Computed values

formula, symmetry, case, method, remark, result, experiment
2H-WSe2, "P63/mmc, #194", -2.25% biaxial strain in the (0001) plane, PET-MAD-S 1.6+D3(BJ) (machine-learned potential), -, frequency of the lowest Γ-point optical mode (negative values denote imaginary frequencies) 21.76 1/cm, -
TaW, Cmmm, "+2.4% biaxial strain in the (001) plane, other dimensions held", LAK, -, density of states within about 0.2 eV of the Fermi energy 0.755 states/eV per atom; mean magnitude of the group velocity on the Fermi surface 5.913 10⁵ m/s; strain energy per atom 30.55 meV/atom; average in-plane stress (tensile positive) 11.10 GPa, -
VSn2S3Se3, "P3m1, #156", -, vdW-DF-cx, doubtful: it includes the strain energy of another functional's geometry, E_f -0.56 eV atom⁻¹, -
FeNiB, "Fmmm, #69", +3% uniaxial strain along [001], DFT (PBEsol), -, cell volume per atom 8.6 Å³/atom, -
cubic GaP, -, -, PET-OMat-S (machine-learned potential), without LO-TO splitting, highest optical phonon frequency at Γ 345 1/cm, "highest zone-centre phonon = 366 cm⁻¹ (300 K, infrared reflectivity)"
SiGe3, "P-4m2, #115", -, Tersoff (force field), without LO-TO splitting, highest optical phonon frequency at Γ 434 1/cm, -
AuZr2, "I4/mmm, #139", on the lattice of CuZr2, DFT (r2SCAN), -, theoretical band gap 0.00 eV, -
Fe3PtB4, "Pm, #6", -, DFT (PBEsol), -, crystal density 10.01 g/cm^3; average nearest-neighbor distance 1.973 Å; lattice parameter a 3.971 Å; unit-cell edge length b 3.119 Å; lattice parameter c 5.436 Å; β angle of the conventional unit cell 92.19 °, -
ZnSiO3, "Imm2, #44", -, SevenNet-0 (machine-learned potential), -, E_f -2.07 eV atom⁻¹, ZnSiO3 (phase not stated): formation enthalpy = -1260 kJ/mol (298 K)
Cd2SSe, "P4/mmm, #123", -, SevenNet-0 (machine-learned potential), doubtful: it includes the strain energy of another functional's geometry, E_f -0.48 eV atom⁻¹, -
K3NbO8, "I-42m, #121", -, DFT (PBE), -, cell volume per atom 15.9 Å³/atom, -
NiIn2TiO6, "P-6m2, #187", -, DFT (LDA), -, crystal density 6.435 g/cm^3; average nearest-neighbor distance 1.937 Å; lattice parameter a 3.333 Å; lattice parameter c 11.59 Å; avg. NN distance at the Ni site (5 neighbors) 1.891 Å, -
HgZn3Te4, "P3m1, #156", -, Stillinger-Weber (force field), -, frequency of the lowest Γ-point optical mode (negative values denote imaginary frequencies) 31.58 1/cm, -
AgIn2N, P4/mmm, -, PET-OMat-S (machine-learned potential), without LO-TO splitting, highest optical phonon frequency at Γ 490 1/cm, -
Pd6Si2Ge, "P-62c, #190", -, DFT (PBEsol), -, crystal density 10.01 g/cm^3; average nearest-neighbor distance 2.471 Å; lattice parameter a 6.532 Å; lattice parameter c 6.891 Å, -
HfSnO4, Cmmm, -0.8% biaxial strain in the (010) plane, GW (G0W0 from PBE), -, theoretical direct band gap 4.213 eV, -
Sn4Se5S3, Cm, -0.5% uniaxial strain along [100], PBE+D3, doubtful, hole eff. mass (directional harmonic avg.) 0.720 m_e, -
W2SSe3, "Pmn21, #31", +5.4% shear strain between [100] and [010], rev-vdW-DF2, -, theoretical direct band gap 1.145 eV, -
Sn3SiO8, P2/m, -, optB86b-vdW, -, hole eff. mass (directional harmonic avg.) 1.590 m_e, -
CaF2-type NiSi2, -, -, vdW-DF-C09, -, theoretical band gap 0.00 eV, -
AgCu2Al, "R3m, #160", -, DFT (PBEsol), -, "density of states within about 0.2 eV of the Fermi energy 0.283 states/eV per atom; mean magnitude of the group velocity on the Fermi surface 8.369 10⁵ m/s; isotropically averaged Drude plasma energy 6.878 eV; ħω_p,ab 6.652 eV; unscreened plasma frequency along c 7.308 eV; product of resistivity and electron mean free path, averaged over directions 10.09 10⁻¹⁶ Ω m²", -
LiF, "I4/mmm, #139", -, rev-vdW-DF2, -, frequency of the lowest Γ-point optical mode (negative values denote imaginary frequencies) 172.9 1/cm, -
1T-PtS2, "P-3m1, #164", -, hybrid DFT (HSE06), -, theoretical direct band gap 1.600 eV, -
HfZr3O8, "P-4m2, #115", +1.6% uniaxial strain along [110], GLLB-SC, -, average electron effective mass 1.07 m_e, -
TaInAs, "C2, #5", -, DFT (PBE), -, density of states within about 0.2 eV of the Fermi energy 0.464 states/eV per atom, -
vacancy-ordered double perovskite Cs2GeCl6, -, -, DFT (PBE), -, cell volume per atom 33.0 Å³/atom, volume = 29.56 Å³/atom (diffraction)
LaRu2Ge2, I4/mmm, at 8 GPa, DFT (LDA), -, lattice parameter a 4.183 Å; lattice parameter c 9.762 Å; crystal density 9.456 g/cm^3; average nearest-neighbor distance 2.556 Å; avg. NN distance at the Ru site (4 neighbors) 2.392 Å, "LaRu2Ge2 (I4/mmm) at ambient pressure: a = 4.314, c = 10.129 Å (polycrystal, X-ray diffraction)"
SiGe, "Pmna, #53", +1.5% shear strain between [100] and [010], PW91, -, frequency of the lowest Γ-point optical mode (negative values denote imaginary frequencies) 72.03 1/cm, -
Ca2TiSiO6, P4/mmm, -, DFT (PBE), -, lattice parameter a 5.257 Å; lattice parameter c 3.813 Å; crystal density 3.973 g/cm^3; average nearest-neighbor distance 1.983 Å; d_min(Si–first shell) 1.771 Å; maximum first-shell bond length around silicon 1.906 Å, -
Cd2ZnN2, I4/mmm, +0.75% uniaxial strain along [110], DFT (PBEsol), -, lattice parameter a 3.382 Å; lattice parameter c 12.68 Å; crystal density 7.289 g/cm^3; average nearest-neighbor distance 2.059 Å; d_min(Zn–first shell) 1.839 Å; maximum first-shell bond length around zinc 1.839 Å, -
cubic spinel ZnGa2O4, -, -, WC, -, theoretical band gap 2.50 eV, -
Na4CaTe2Cl2, "I4/mmm, #139", -, HSE06@PBE, -, theoretical band gap 1.80 eV, -